Computed values

| crystal | symmetry | case | theory | remark | result | lab value |
|---|---|---|---|---|---|---|
| orthorhombic NbO<sub>4</sub>Sb | Cmc2<sub>1</sub>, No. 36 | +0.8% (001) biaxial strain | r2SCAN | - | energy relative to the unstrained cell 1.234 meV/atom; mean in-plane stress, positive in tension 1.777 GPa | - |
| C54 titanium digermanide | Fddd, No. 70 | +1% (001) biaxial strain | HSE06 | - | calculated band gap 0.00 eV | unstrained TiGe2 (Fddd): band gap 0 eV (metallic, no gap) |
| monoclinic AsHSr | P2<sub>1</sub>/m, No. 11 | -0.8% (010) biaxial strain | PBEsol | - | energy relative to the unstrained cell 0.656 meV/atom; mean in-plane stress, positive in tension -0.577 GPa | - |
| orthorhombic Na<sub>3</sub>S<sub>2</sub>SbSe<sub>2</sub> | Fmm2, No. 42 | - | PET-OMAD-S+D3(BJ) (machine-learned potential) | - | formation energy -0.80 eV per atom | - |
| tetragonal AsCl<sub>5</sub>Rb<sub>2</sub> | I4mm, No. 107 | - | LDA | - | formation energy -1.58 eV per atom | - |
| trigonal CN<sub>3</sub>Ta<sub>2</sub>Ti<sub>2</sub> | P3m1, No. 156 | - | HSE06 | doubtful: it includes the strain energy of another functional's geometry | formation energy -1.12 eV per atom | - |
| rhombohedral OPYZn | R-3m, No. 166 | +2.25% shear, axes [1-100] and [11-20] | HISS | without LO-TO splitting | highest zone-center phonon 489 cm⁻¹ | - |
| rhombohedral AlCTi<sub>2</sub> | R3m, No. 160 | - | MS2 | - | density of states within about 0.2 eV of the Fermi level 0.352 states/eV per atom; mean Fermi velocity 4.154 10⁵ m/s; energy relative to the P63/mmc structure 32.09 meV/atom | - |
| cubic In<sub>3</sub>PtSn<sub>8</sub> | Pm-3m, No. 221 | - | r²SCAN+SOC | - | volume 28.5 Å³ per atom | - |
| rhombohedral BeCdSSe | R3m, No. 160 | - | PBEsol | doubtful | mean electronic relative permittivity 6.774; mean lattice thermal conductivity at 300 K 5.080 W/(m K); lattice thermal conductivity across the c axis at 300 K 4.735 W/(m K); mean lattice thermal conductivity at 300 K with a single isotope of each element 5.197 W/(m K); long-wavelength refractive index (mean over directions) 2.603 | - |
| La3PAs2 | Immm | - | vdW-DF-cx | - | density of states within about 0.2 eV of the Fermi level 0.097 states/eV per atom | - |
| tetragonal ZnZr | P4/mmm, No. 123 | - | PET-OMAD-S (machine-learned potential) | - | volume 17.8 Å³ per atom | ZnZr (Pm-3m): volume 18.56 Å³/atom (diffraction) |
| tetragonal AuZn<sub>2</sub>Zr<sub>3</sub> | P4mm, No. 99 | - | HSE06 | - | density of states within about 0.2 eV of the Fermi level 0.301 states/eV per atom | - |
| tetragonal CuGa<sub>4</sub>Ni<sub>2</sub> | I4/mmm, No. 139 | - | SevenNet-l3i5 (machine-learned potential) | without LO-TO splitting | highest zone-center phonon 259 cm⁻¹ | - |
| cubic ordered Ga<sub>0.75</sub>Al<sub>0.25</sub>N | P-43m, No. 215 | - | PBEsol | - | volume 11.1 Å³ per atom | - |
| half-Heusler RhSnTa | - | - | PET-OMat-S (machine-learned potential) | - | volume 19.8 Å³ per atom | - |
| cubic ordered Mg<sub>0.75</sub>Hg<sub>0.25</sub>Te | P-43m, No. 215 | under an applied pressure of 8 GPa | HSE06 | - | lattice constant a 6.165 Å; density 5.554 g/cm³; mean distance to the nearest neighbour 2.661 Å; shortest distance from Mg to its first shell of neighbours 2.652 Å; longest distance from Mg to its first shell of neighbours 2.652 Å; change in volume -14.17 % | - |
| tetragonal Ge<sub>3</sub>PtSr | I4mm, No. 107 | under an applied pressure of 5 GPa | HSE06 | - | calculated band gap 0.00 eV | Ge3PtSr (BaNiSn3 type, I4mm) at ambient pressure: band gap 0 eV (a metal, no gap) |
| cubic BaFeO3 | Pm-3m | at 1.5 GPa | WC | - | magnetic moment 0.70 μB per atom | BaFeO3 (cubic perovskite, Pm-3m) at ambient pressure: saturation moment per atom 0.7 μB (powder, in a saturating field, magnetisation) |
| tetragonal CoLuSi | P4/nmm, No. 129 | - | r2SCAN | - | density of states within about 0.2 eV of the Fermi level 0.584 states/eV per atom; shear modulus (Hill average) 74.86 GPa; Young's modulus (Hill average) 184.0 GPa; elastic constant C11 222.2 GPa; elastic constant C12 68.69 GPa; elastic constant C13 80.40 GPa | - |
| tetragonal aluminium sulfide | I4<sub>1</sub>md, No. 109 | - | mBJ | - | calculated band gap 4.32 eV | Al2S3 (P61): band gap 4.1 eV |
| Li4CuSi | P4/mmm | on the lattice of Au4CuSi | HISS | - | density of states within about 0.2 eV of the Fermi level 0.314 states/eV per atom | - |
| Y2O2Se | P-3m1 | +2.4% biaxial strain in the (0001) plane | r2SCAN | - | lattice constant a 3.924 Å; lattice constant c 6.691 Å; density 5.373 g/cm³; mean distance to the nearest neighbour 2.387 Å; shortest distance from O to its first shell of neighbours 2.237 Å; longest distance from O to its first shell of neighbours 2.331 Å | - |
| orthorhombic MoPt<sub>2</sub> | Immm, No. 71 | -1% strain applied along the [010] axis | PBEsol | - | volume 14.8 Å³ per atom | unstrained MoPt2 (Immm): volume 15.06 Å³/atom (diffraction) |
| RhCu5 | Cmmm | +1.8% shear strain between [100] and [001] | PBEsol | - | density of states within about 0.2 eV of the Fermi level 0.483 states/eV per atom; energy relative to the unstrained cell 1.107 meV/atom; shear stress 1.655 GPa | - |
| monoclinic I<sub>4</sub>PbRb<sub>2</sub> | C2/m, No. 12 | - | MN12-SX | - | calculated band gap 3.32 eV | - |
| trigonal K<sub>6</sub>O<sub>2</sub>S | P-31m, No. 162 | under an applied pressure of 6 GPa | PBEsol | - | lowest optical phonon at the zone centre (negative if imaginary) -114.6 cm⁻¹ | - |
| trigonal Al<sub>2</sub>InNP<sub>2</sub> | P3m1, No. 156 | - | PBEsol | - | lowest optical phonon at the zone centre (negative if imaginary) 71.04 cm⁻¹ | - |
| tetragonal Cd<sub>3</sub>SnTe<sub>4</sub> | I-42m, No. 121 | - | r2SCAN | - | formation energy -0.39 eV per atom | - |
| monoclinic AgNiPd<sub>3</sub> | C2/c, No. 15 | - | BLYP | - | density of states within about 0.4 eV of the Fermi level 1.289 states/eV per atom; spin polarisation near the Fermi level -41.87 %; largest spin moment on one atom 0.814 μB | - |
| tetragonal AlBO<sub>4</sub>Zn | I-4, No. 82 | - | B1WC | - | calculated band gap 5.78 eV | - |
| orthorhombic As<sub>2</sub>Ga<sub>2</sub>InN | Imm2, No. 44 | - | r2SCAN | - | volume 20.0 Å³ per atom | - |